Computed values

hcp Fe in #194, (0001)-oriented surface, d_slab = 7.7 Å | rSCAN (remark: doubtful) | density of states within about 0.2 eV of the Fermi energy: 1.595 states/eV per atom
Ga₃PAsSb in #156 | MACE-MPA-0 (machine-learned potential) (remark: without LO-TO splitting) | maximum zone-center phonon frequency (no LO-TO splitting): 333 cm^-1
TlBiSSe in #12, (1 0 0)-oriented surface, d_slab = 7.5 Å | PBE | mean NN distance: 2.932 Å | film thickness t from the outermost nuclear positions: 6.697 Å | closest atom–atom distance: 2.877 Å
Ge₃Si₂C in #8, (0 1 0)-oriented surface, d_slab = 5.4 Å | PBEsol | mean NN distance: 2.082 Å | film thickness t from the outermost nuclear positions: 4.677 Å | closest atom–atom distance: 1.808 Å
ordered Ge₀.₄Si₀.₆ in #12, (0 0 1)-oriented surface, 10.7-Å-thick slab passivated with hydrogen | PBE | conduction band minimum below the vacuum level: 3.63 eV
TaSbO₄F₂ in #121 | PBEsol (remark: doubtful: the cell and its end members may not have kept one structure) | E_mix (ref. TaO₂F and SbO₂F, both P42/mmc): -46.14 meV/atom
tin sulfide SnS in #62, (0 1 0)-oriented surface, d_slab = 6.0 Å | r2SCAN | conduction band minimum below the vacuum level: 4.24 eV [experimental value: SnS (Pnma): electron affinity 3.65 eV (single crystal, 300 K, XPS and IPES)]
indium gallium nitride InGa₂N₃ in #36 | SevenNet-0 (machine-learned potential) | heat of formation: -0.30 eV per atom
W5Mo in Cmmm, (010) surface, 8.9 Å film | r2SCAN | mean NN distance: 2.680 Å | film thickness t from the outermost nuclear positions: 6.596 Å | closest atom–atom distance: 2.671 Å
In₅P₂AsSb₂ in #1, neutral In vacancy (V_In) (site 2 of 5), pure-element reservoirs, 30-atom supercell | MACE-MPA-0 (machine-learned potential) | defect formation enthalpy ΔH_f: 2.10 eV
diamond cubic Si in Fd-3m, (111) surface, 12.6 Å film, hydrogen-capped | SCAN | calculated minimum direct band gap: 2.094 eV [experimental value: bulk Si (Fd-3m): smallest direct gap 3.4 eV (298 K, at Γ)]
C54 TiSi₂, In at the Si position (In_Si), doped at 1 in 24, biaxially strained by +2.4% in the (001) plane | LDA | density of states within about 0.4 eV of the Fermi energy: 0.400 states/eV per atom
LaTiSi2 in Pmc21 | RPBE | density of states within about 0.4 eV of the Fermi energy: 0.806 states/eV per atom
tetragonal ZrO₂, (1 0 0)-oriented surface, d_slab = 3.6 Å | RPBE (remark: doubtful: it includes the strain energy of another functional's geometry) | surface energy per unit area: 0.77 J/m^2 [experimental value: ZrO2 (tetragonal, P42/nmc): mean surface energy 0.9 J/m² (nanostructure, surface enthalpy, nanocrystalline samples, area from XRD crystallite size, oxide melt solution calorimetry)]
strontium zirconium titanium oxide Sr₂ZrTiO₆ in #87 | HSE06 | calculated bandgap: 4.11 eV
Ti3C2Ge in P63/mmc, B substituting for C, 25% B | r2SCAN | cell parameter a: 3.119 Å | lattice parameter c: 17.92 Å | average bond length at the dopant site (6 nearest neighbors): 2.199 Å | relative change in mean atomic volume: 2.249 %
InCo intermetallic in #221, (1 1 0)-oriented surface, d_slab = 13.0 Å | vdW-DF-cx | maximum site-projected spin moment: 0.561 μB
MoRu in Pm-3m | RPBE | atomic volume: 15.2 Å³ per atom
Si7P in R-3m, close pair | rSCAN | calculated gap between the highest occupied and lowest unoccupied levels: 0.000 eV
ordered AlAs₀.₅Sb₀.₅ in #156 | MACE-MPA-0 (machine-learned potential) | atomic volume: 26.4 Å³ per atom
Ga2Te3 in Cc, (010) surface, 14.2 Å film | LDA | mean NN distance: 2.564 Å | film thickness t from the outermost nuclear positions: 12.26 Å | closest atom–atom distance: 2.464 Å
scandium zinc aluminum oxide ScZnAlO₄ in #160 | PBE0 | calculated largest spacing between adjacent energy levels near the Fermi level: 5.834 eV | calculated gap between the highest occupied and lowest unoccupied levels: 5.834 eV
L12-ordered Au₃Cu | SCAN | density of states within about 0.2 eV of the Fermi energy: 0.306 states/eV per atom | average band velocity magnitude at E_F: 8.458 10⁵ m/s
gamma-Ge₃N₄ in #227 | r2SCAN | atomic volume: 9.9 Å³ per atom
magnesium zinc cadmium oxide Mg₄ZnCdO₆ in #6 | RPBE | heat of formation: -2.00 eV per atom
strontium copper oxide SrCu₂O₂ in #70 | PBE | cell parameter a: 7.854 Å | b-axis lattice constant: 7.855 Å | lattice parameter c: 9.862 Å
SnSiO4 in Cmmm, (010) surface, 12.9 Å film | PET-OMat-S (machine-learned potential) | surface energy per unit area: 1.05 J/m^2
WMoSe4 in P-6m2 | HSE06@PBE | calculated largest spacing between adjacent energy levels near the Fermi level: 1.248 eV | calculated gap between the highest occupied and lowest unoccupied levels: 1.248 eV [experimental value: Mo0.5W0.5Se2 (monolayer, P63/mmc): optical gap 1.57 eV (monolayer, 300 K, photoluminescence)]
ordered Hf₀.₄Ti₀.₆N in #12, Zr at the Hf position (Zr_Hf), x_Zr = 16.7% | PBEsol | density of states within about 0.4 eV of the Fermi energy: 0.382 states/eV per atom
tungsten molybdenum sulfide W₂MoS₆, neutral Mo on the S site (Mo_S) (next to 2 Mo and 1 W) in a sheet, simulation box of 27 atoms | PBEsol0 (remark: doubtful) | calculated largest spacing between adjacent energy levels near the Fermi level: 2.179 eV
titanium nickel germanide TiNiGe₂ in #31, (1 0 0)-oriented surface, d_slab = 5.8 Å | PBEsol | surface energy per unit area: 1.33 J/m^2
titanium tin selenide TiSnSe₄ in #12, 2D sheet, 2-layer stack | LDA | cleaving energy: 0.26 J/m^2